DFT results

Crystal; Space group; Case; measured; Functional; Remark; Result
Li2H2OS; Pm; -; -; DFT (PBEsol); -; "density 1.656 g/cm³; mean distance to the nearest neighbour 1.422 Å; lattice constant a 3.422 Å; lattice constant b 3.615 Å; lattice constant c 5.224 Å; β of the conventional cell 96.94 °"
Sc2CrN2O2; P-6m2; -; -; DFT (PBEsol); -; "density 4.397 g/cm³; mean distance to the nearest neighbour 2.018 Å; lattice constant a 3.113 Å; lattice constant c 9.089 Å; mean distance from the Cr site to its 3 nearest neighbours 1.797 Å"
NbP2Ta; P3m1, no. 156; -; -; DFT (PBEsol); -; "density 7.444 g/cm³; mean distance to the nearest neighbour 2.399 Å; lattice constant a 3.346 Å; lattice constant c 7.726 Å; mean distance from the P site to its 4 nearest neighbours 2.418 Å"
MoN8Nb7; Pmmm, no. 47; -; -; DFT (PBEsol); -; "density 8.553 g/cm³; mean distance to the nearest neighbour 2.176 Å; lattice constant a 3.093 Å; lattice constant b 6.163 Å; lattice constant c 8.743 Å; mean distance from the Mo site to its 6 nearest neighbours 2.176 Å"
Ge3Ir5NiSi3; Imm2, no. 44; -; -; DFT (PBEsol); -; "density 12.67 g/cm³; mean distance to the nearest neighbour 2.376 Å; lattice constant a 3.870 Å; lattice constant b 15.02 Å; lattice constant c 5.961 Å; mean distance from the Ir site to its first shell of neighbours 2.826 Å"
marcasite-type ruthenium diarsenide; Pnnm, no. 58; -; density 8.364 g/cm³ (loellingite, 298 K), a = 5.41, b = 6.17 Å (on the paper's own axes); DFT (PBEsol); -; "density 8.380 g/cm³; mean distance to the nearest neighbour 2.435 Å; lattice constant a 5.431 Å; lattice constant b 6.171 Å; lattice constant c 2.967 Å; mean distance from the Ru site to its 6 nearest neighbours 2.457 Å"
Hf2Zn; I4/mmm, no. 139; -; a = 3.25, c = 11.21 Å (MoSi2 type); DFT (PBEsol); -; "density 12.30 g/cm³; mean distance to the nearest neighbour 2.871 Å; lattice constant a 3.193 Å; lattice constant c 11.19 Å; mean distance from the Zn site to its 12 nearest neighbours 2.978 Å"
GaN3Sc2; Immm, no. 71; -; -; DFT (PBEsol); -; "density 5.226 g/cm³; mean distance to the nearest neighbour 2.169 Å; lattice constant a 3.111 Å; lattice constant b 4.467 Å; lattice constant c 9.222 Å; mean distance from the Ga site to its 6 nearest neighbours 2.182 Å"
spinel Co2FeO4; -; -; a = 8.254 Å (spinel); DFT (PBE); -; "density 5.849 g/cm³; mean distance to the nearest neighbour 1.939 Å; lattice constant a 8.143 Å; mean distance from the Co site to its 6 nearest neighbours 1.940 Å"
InNbS6Sr2; Pmm2, no. 25; -; -; DFT (PBEsol); -; "density 3.811 g/cm³; mean distance to the nearest neighbour 2.505 Å; lattice constant a 4.575 Å; lattice constant b 8.393 Å; lattice constant c 6.530 Å; mean distance from the Nb site to its 5 nearest neighbours 2.341 Å"
spinel cadmium chromite; -; AFM, alternating (001) planes; CdCr2O4 (Fd-3m): density 5790 kg/m³, or 5.79 g/cm³; DFT (PBEsol); -; "density 5.917 g/cm³; mean distance to the nearest neighbour 2.014 Å"
CuFeMn6; Pm-3, no. 200; -; -; DFT (PBE); doubtful; "density 8.614 g/cm³; mean distance to the nearest neighbour 2.272 Å; lattice constant a 4.424 Å; mean distance from the Cu site to its 12 nearest neighbours 2.474 Å"
RbKMg2F6; Fm-3m; -; -; r2SCAN meta-GGA; -; "density 3.691 g/cm³; mean distance to the nearest neighbour 2.172 Å; lattice constant a 8.025 Å; mean distance from the Mg site to its 6 nearest neighbours 2.006 Å"
SbAlPAs; Pmm2; -; -; DFT (PBEsol); -; "density 4.986 g/cm³; mean distance to the nearest neighbour 2.553 Å; lattice constant a 3.909 Å; lattice constant b 5.283 Å; lattice constant c 4.106 Å; mean distance from the Sb site to its 4 nearest neighbours 2.662 Å"
CsAlS2; Fd-3m; -; -; DFT (PBEsol); -; "density 2.877 g/cm³; mean distance to the nearest neighbour 2.690 Å; lattice constant a 10.11 Å; mean distance from the S site to its 2 nearest neighbours 2.189 Å"
CrLiRu2; Fm-3m, no. 225; under biaxial strain of -0.5% in the (001) plane; -; DFT (PBE); -; "density 8.811 g/cm³; mean distance to the nearest neighbour 2.519 Å; shortest distance from Cr to its first shell of neighbours 2.519 Å; longest distance from Cr to its first shell of neighbours 2.519 Å; strain normal to the (001) plane 0.558 %"
Heusler Au2InLu; -; under biaxial strain of +3% in the (001) plane; -; r2SCAN meta-GGA; -; "density 13.81 g/cm³; mean distance to the nearest neighbour 2.992 Å; shortest distance from Au to its first shell of neighbours 2.992 Å; longest distance from Au to its first shell of neighbours 2.992 Å; strain normal to the (001) plane -4.421 %"
aluminum nitride (AlN); Fm-3m, no. 225; -; "a = 4.05 Å (rock-salt); AlN (point group 6mm, P63mc): density 3.26 g/cm³"; r2SCAN meta-GGA; -; "density 4.148 g/cm³; mean distance to the nearest neighbour 2.017 Å; lattice constant a 4.034 Å; mean distance from the Al site to its 6 nearest neighbours 2.017 Å"
As2RuSn; R3m, no. 160; -; -; DFT (PBEsol); -; "density 6.489 g/cm³; mean distance to the nearest neighbour 2.433 Å; lattice constant a 4.028 Å; lattice constant c 20.20 Å; mean distance from the Sn site to its 4 nearest neighbours 2.661 Å"
BaBiCaO6Y; F-43m, no. 216; -; -; DFT (PBE); -; "density 5.969 g/cm³; mean distance to the nearest neighbour 2.298 Å; lattice constant a 8.598 Å; mean distance from the Bi site to its 6 nearest neighbours 2.099 Å"
NbPS4; P-6m2, no. 187; -; -; PBE+D3(BJ); -; "density 3.871 g/cm³; mean distance to the nearest neighbour 2.436 Å; lattice constant a 3.235 Å; lattice constant c 11.94 Å; mean distance from the P site to its 6 nearest neighbours 2.421 Å"
Au2O4SnSr; P-3m1, no. 164; -; -; DFT-LDA; -; "density 8.429 g/cm³; mean distance from the Sr site to its 6 nearest neighbours 2.394 Å"
Se4TaZr; P2/m, no. 10; -; -; PBE+D3(BJ); -; "density 7.281 g/cm³; mean distance to the nearest neighbour 2.615 Å; lattice constant a 6.062 Å; lattice constant b 3.566 Å; lattice constant c 6.203 Å; β of the conventional cell 90.10 °"
Cu2FeGeSe4; I-42m; -; density 5.47 g/cm³ (tetragonal, calculated from X-ray cell), a = 5.59, c = 11.072 Å (stannite, 300 K); r2SCAN meta-GGA; -; "density 5.483 g/cm³; mean distance to the nearest neighbour 2.404 Å; lattice constant a 5.608 Å; lattice constant c 11.01 Å; mean distance from the Ge site to its 4 nearest neighbours 2.421 Å"
AlAs3InSb; Imm2, no. 44; -; -; DFT (PBEsol); -; "density 4.825 g/cm³; mean distance to the nearest neighbour 2.581 Å; lattice constant a 4.191 Å; lattice constant b 4.267 Å; lattice constant c 18.79 Å; mean distance from the Sb site to its 4 nearest neighbours 2.788 Å"
Nb3Si4Zr; Pmm2, no. 25; -; -; DFT (PBEsol); -; "density 6.276 g/cm³; mean distance to the nearest neighbour 2.607 Å; lattice constant a 3.592 Å; lattice constant b 7.607 Å; lattice constant c 4.670 Å; mean distance from the Nb site to its 12 nearest neighbours 2.854 Å"
CGe2PbSi2; P3m1, no. 156; -; -; DFT (PBEsol); -; "density 5.751 g/cm³; mean distance to the nearest neighbour 2.204 Å; lattice constant a 3.853 Å; lattice constant c 9.446 Å; mean distance from the Pb site to its 3 nearest neighbours 2.356 Å"
ZnTiCO; R3m; -; -; DFT (PBE); -; "density 4.561 g/cm³; mean distance to the nearest neighbour 1.928 Å; lattice constant a 3.416 Å; lattice constant c 15.27 Å; mean distance from the O site to its 4 nearest neighbours 2.113 Å"
CuLaZn; Imm2, no. 44; -; -; DFT (PBE); -; "density 6.898 g/cm³; mean distance to the nearest neighbour 2.782 Å; lattice constant a 4.555 Å; lattice constant b 7.367 Å; lattice constant c 7.684 Å; mean distance from the La site to its 14 nearest neighbours 3.284 Å"
AlCHfNb; P63mc, no. 186; -; -; DFT (PBE); -; "density 8.284 g/cm³; mean distance to the nearest neighbour 2.386 Å"
pyrochlore Bi2O7Rh2; -; -; a = 10.276 Å (295 K, neutron powder diffraction); r2SCAN meta-GGA; -; "density 8.983 g/cm³; mean distance to the nearest neighbour 2.063 Å; lattice constant a 10.29 Å; mean distance from the Rh site to its 6 nearest neighbours 2.001 Å"
Cs2O8ScTa2; P4/mmm, no. 123; -; -; DFT (PBE); -; "density 5.835 g/cm³; mean distance to the nearest neighbour 2.288 Å; lattice constant a 3.869 Å; lattice constant c 15.22 Å; mean distance from the Sc site to its 12 nearest neighbours 2.614 Å"